Simulation summary

Experiment gives Ca (Fm-3m) a C44 of 14 GPa (single crystal). When fcc Ca is calculated with HSE06+D3, the elastic constant C33 is 24.3 GPa, the elastic constant C44 is 18.1 GPa and the elastic constant C66 is 18.1 GPa.

When Y2O3 (Ia-3) is measured, the C44 is 74.6 GPa (single crystal, 295 K, Brillouin spectroscopy). We ran BLYP on cubic Y2O3 (#206) and found that its elastic constant C33 is 203 GPa, its elastic constant C44 is 69.0 GPa and its elastic constant C66 is 69.0 GPa.